First-principles data

strontium lanthanum gallate in I4mm (+0.75% biaxial strain in the (110) plane) was studied in vdW-DF-cx, where its cell volume per atom equals 13.5 A^3/atom. Within PBE, rhombohedral germanium monoselenide is found to have a cell volume per atom of 23.8 A^3/atom. In experiments on GeSe (Pnma), the volume is 22.91 Å³/atom (diffraction). klockmannite copper monoselenide in P6₃/mmc was studied in PET-OMat-S (machine-learned potential), where its cell volume per atom equals 20.4 A^3/atom. Experiment gives it a volume of 19.31 Å³/atom (diffraction). Mo1 Nb1 S3 Se1 in P3m1 was studied in optB88-vdW, where its cell volume per atom equals 19.7 A^3/atom. Sn4SiGe3 in Cm (-1.5% biaxial strain in the (001) plane) was studied in PW91, where its cell volume per atom equals 29.1 A^3/atom. Within MACE-MPA-0 (machine-learned potential), TiSiN2O in Cc (+2.4% biaxial strain in the (010) plane) is found to have a cell volume per atom of 13.9 A^3/atom. Within PBE, alpha-manganese sulphate (+2.4% uniaxial strain along [010]) is found to have a cell volume per atom of 12.7 A^3/atom. Experimentally, unstrained MnSO4 (Cmcm) has a volume of 12.09 Å³/atom (diffraction). Within SevenNet-l3i5 (machine-learned potential), Fe1 Mn1 O6 Sr2 in Fm3̄m is found to have a cell volume per atom of 12.0 A^3/atom. Cr5 Sn1 Tl2 in F222 was studied in PBE, where its cell volume per atom equals 18.5 A^3/atom. Within MACE-MPA-0 (machine-learned potential), Ag1 In1 Ni4 in P6̄m2 is found to have a cell volume per atom of 13.8 A^3/atom. Within PBE, Ti2NbTaSi4 in Pmmm (+0.8% biaxial strain in the (010) plane) is found to have a cell volume per atom of 15.5 A^3/atom. Within r²SCAN+D3(BJ), Re1 S2 Se2 W1 in P6̄m2 (+2.25% biaxial strain in the (0001) plane) is found to have a cell volume per atom of 19.3 A^3/atom. Within PET-OMat-S (machine-learned potential), HgCd3S2Te2 in P3m1 is found to have a cell volume per atom of 31.2 A^3/atom. Within PET-OMAD-S (machine-learned potential), niobium subcarbide in P3̄m1 is found to have a cell volume per atom of 13.8 A^3/atom. Within PET-MAD-S 1.6 (machine-learned potential), Au2 Ge1 In1 La2 in P3m1 is found to have a cell volume per atom of 25.2 A^3/atom. Ag3 Sb1 in Pm3̄m was studied in PET-OMat-S (machine-learned potential), where its cell volume per atom equals 19.7 A^3/atom. In the lab, Ag3 Sb1 (Pmm2) shows a volume of 18.93 Å³/atom (diffraction). Within r2SCAN, Au1 La1 O2 in R3̄m (at 10 GPa) is found to have a cell volume per atom of 17.9 A^3/atom. Within rev-vdW-DF2, PbSi2C2Sn in P3m1 is found to have a cell volume per atom of 16.7 A^3/atom. Within rev-vdW-DF2, C2 Si3 in R3m (-3% biaxial strain in the (0001) plane) is found to have a cell volume per atom of 11.5 A^3/atom. Co5Pd in Amm2 (-1.5% biaxial strain in the (001) plane) was studied in PBEsol, where its cell volume per atom equals 11.0 A^3/atom. Within PET-OMAD-S (machine-learned potential), ZrSi6C4Ge3 in R3m is found to have a cell volume per atom of 14.2 A^3/atom. Within MACE-MPA-0 (machine-learned potential), C1 Hf1 N4 Zr4 in R3̄m (+1% biaxial strain in the (11-20) plane) is found to have a cell volume per atom of 12.4 A^3/atom. Within rev-vdW-DF2, BaSn3O4 in Cm (at 2 GPa) is found to have a cell volume per atom of 17.7 A^3/atom. AlB2-type BaGa₂ was studied in PBEsol, where its cell volume per atom equals 27.9 A^3/atom.